First-principles data

Ti3Co2NiSi3 (space group Cm) (+0.75% biaxial strain in the (001) plane) was studied in r2SCAN, where its unit cell dimension a equals 13.25 angstrom, its b equals 3.840 angstrom, its lattice parameter c equals 5.673 angstrom, its ρ_calc equals 5.165 g/cm^3, its avg. NN distance rNN equals 2.369 angstrom and its shortest Co–X distance (X in the first shell) equals 2.322 angstrom.

Ag₂Cs₄PAs (space group Amm2) ((100) biaxial strain, ε = -0.8%) was studied in HSE06, where its unit cell dimension a equals 6.557 angstrom, its b equals 11.02 angstrom, its lattice parameter c equals 8.072 angstrom, its ρ_calc equals 4.859 g/cm^3, its avg. NN distance rNN equals 3.089 angstrom and its shortest Cs–X distance (X in the first shell) equals 3.700 angstrom.

As measured, Ta2Se3 (P21/m) has a = 6.495, b = 3.408, c = 9.206 Å (cell quoted from ICSD 42982, on the paper's own axes). As measured, unstrained Ta2Se3 (Mo2S3 type, P21/m) has a density of 10.04 g/cm³ (X-ray density, X-ray diffraction). Ta₂Se₃ (space group P2₁/m) (uniaxially strained by +1.5% along [100]) was studied in r2SCAN, where its unit cell dimension a equals 6.711 angstrom, its b equals 3.419 angstrom, its lattice parameter c equals 9.271 angstrom, its ρ_calc equals 9.681 g/cm^3, its avg. NN distance rNN equals 2.576 angstrom and its shortest Se–X distance (X in the first shell) equals 2.520 angstrom.

Au₅CaSi₂ (space group Immm) (uniaxially strained by +0.5% along [010]) was studied in r2SCAN, where its unit cell dimension a equals 4.252 angstrom, its b equals 7.172 angstrom, its lattice parameter c equals 9.997 angstrom, its ρ_calc equals 11.78 g/cm^3, its avg. NN distance rNN equals 2.510 angstrom and its shortest Ca–X distance (X in the first shell) equals 3.308 angstrom.